DFT results

Formula  Symmetry  Case  Functional  Remark  Result  measured
Na<sub>2</sub>Cs<sub>2</sub>TeS  P4mm  superlattice period 1 + 1  PBE+D3(BJ)  -  bulk modulus B<sub>0</sub> 19 GPa  -
BiScO3  R3m  -  PBEsol  -  electron band mass 0.49 m_e  -
LaAl<sub>2</sub>SbO<sub>6</sub>  P4/mmm  superlattice period 2 + 2  r2SCAN  doubtful  hole eff. mass (directional harmonic avg.) 1.054 m_e  -
PbSnSSe  P3m1  superlattice period 2 + 2  PBEsol  -  E<sub>f</sub> -0.4 eV atom⁻¹  -
VNbO<sub>4</sub>  Pmn2<sub>1</sub>  superlattice period 2 + 2  LDA  doubtful: it includes the strain energy of another functional's geometry  E<sub>f</sub> -2.8 eV atom⁻¹  -
BiSbSeTe<sub>2</sub>  -  two-dimensional (2D) nanosheet  PBEsol+D3  doubtful  electron affinity (EA) 4.2 eV  -
Zr<sub>2</sub>TiHfN<sub>4</sub>  Cm  superlattice period 1 + 1  r2SCAN  -  mean atomic volume 11 Å³/atom  -
SnSiCS  -  two-dimensional (2D) nanosheet  HSE03  doubtful  electron affinity (EA) 3.4 eV  -
Sb<sub>2</sub>SeTe<sub>2</sub>  -  two-dimensional (2D) nanosheet, double layer, interlayer rotation 180°, Te at the Sb top site  PBE+D3(BJ)  -  bilayer E<sub>bind</sub> per unit area 0.416 J/m²  -
rhombohedral Al2 As2 Ga1 In1 P2  R3m, #160  superlattice period 2 + 2  PBE  -  hole eff. mass (directional harmonic avg.) 0.236 m_e  -
triclinic Hf2 Nb1 O8 W1  P1, #1  superlattice period 1 + 1  MACE-MPA-0 (machine-learned potential)  -  G<sub>H</sub> 65.13 GPa; Young's modulus (Voigt–Reuss–Hill average) 173.0 GPa; maximum phonon frequency at Γ (simulation cell) 644.7 cm⁻¹; Hill-averaged Poisson ratio 0.328; isotropic aggregate V<sub>P</sub> 5.317 km s⁻¹; polycrystalline shear wave velocity 2.690 km s⁻¹  -
Al<sub>2</sub>SeS  -  two-dimensional (2D) nanosheet, parallel-stacked bilayer with Se in the hollow position  PBE+D3(BJ)  doubtful  E<sub>vac</sub> − E<sub>VBM</sub> 5.8 eV  -
Mo<sub>2</sub>SSe<sub>3</sub>  P3m1  -  LDA  -  calculated energy band gap 0.6 eV  -
WMoB<sub>8</sub>  Pmmn  superlattice period 2 + 2  WC  -  density of states within about 0.4 eV of the Fermi energy 0.103 states/eV per atom  -
NaCl-type calcium selenide  -  -  LDA  -  electron band mass 0.37 m_e  -
Co<sub>2</sub>Ru<sub>4</sub>WMo  P-6m2  superlattice period 1 + 1  LDA  doubtful  E<sub>f</sub> 0.1 eV atom⁻¹  -
WMoCo3Ni3  P-6m2  1 + 1 superlattice  PBE  -  E<sub>f</sub> -0.1 eV atom⁻¹  -
HgNb<sub>3</sub>  Pm-3n  -  PBEsol  -  density of states within about 0.4 eV of the Fermi energy 1.278 states/eV per atom  -
MoSTe  -  sheet  HSE06  -  calculated smallest direct gap 2.089 eV  -
Ba<sub>2</sub>AsPBr<sub>2</sub>  Pc  superlattice period 2 + 2  PBEsol  -  E<sub>f</sub> -1.0 eV atom⁻¹  -
matlockite-type BaFI  P4/nmm  -  PBEsol  -  lattice parameter a 4.615 Å; cell parameter along the c axis 7.903 Å; ρ 5.587 g/cm³; mean NN distance 2.970 Å; average bond length from I to its 18 closest atoms 3.952 Å  a = 4.66, c = 7.95 Å (E0_1 type); BaFI (P4/nmm): density = 5.45 g/cm³ (Eu-doped)
AlSb  F-43m  -  PBE+D3(BJ)  -  mean atomic volume 29 Å³/atom  volume = 28.86 Å³/atom (diffraction)
Pd<sub>2</sub>GeSi  Pmn2<sub>1</sub>  -  PBE  -  mean atomic volume 16 Å³/atom  -
MoSeTe  -  sheet  PBE+D3(BJ)  -  calculated smallest direct gap 1.389 eV  -
tin dioxide  -  two-dimensional (2D) nanosheet, parallel-stacked bilayer with O directly above non-interfacial O  PBEsol  -  electron affinity (EA) 6.1 eV  -
zirconium disulfide  -  two-dimensional (2D) nanosheet, double layer, interlayer rotation 180°, S at the Zr top site  rev-vdW-DF2  doubtful  electron affinity (EA) 5.6 eV  -
In2Ga2P2SbAs  P3m1  1 + 1 superlattice  PET-MAD-S 1.6 (machine-learned potential)  -  G<sub>H</sub> 29.43 GPa; Young's modulus (Voigt–Reuss–Hill average) 75.60 GPa; elastic modulus C<sub>11</sub> 95.93 GPa; elastic modulus C<sub>12</sub> 39.81 GPa; elastic modulus C<sub>13</sub> 31.43 GPa; elastic modulus C<sub>33</sub> 131.9 GPa  -
GeC  -  sheet, two layers, turned 180°, C over C  LDA  -  electron affinity (EA) 3.0 eV  -
ScInSTe<sub>2</sub>  -  two-dimensional (2D) nanosheet, bilayer, 0° twist, S atop In  PBE+D3(BJ)  doubtful  electron affinity (EA) 4.7 eV  -
WSTe  -  two-dimensional (2D) nanosheet  PBE  doubtful: it includes the strain energy of another functional's geometry  E<sub>f</sub> -0.3 eV atom⁻¹  -
chromium diselenide  -  two-dimensional (2D) nanosheet  HSE06  doubtful: this k-mesh is coarse for a metal  work function 6.5 eV  -
carbon  -  two-dimensional (2D) nanosheet, parallel-stacked bilayer with C in the hollow position  rVV10  -  lattice parameter a 2.471 Å; mean NN distance 1.427 Å; out-of-plane distance between the outermost atoms 3.414 Å; vertical separation of the two layer centers 3.414 Å  -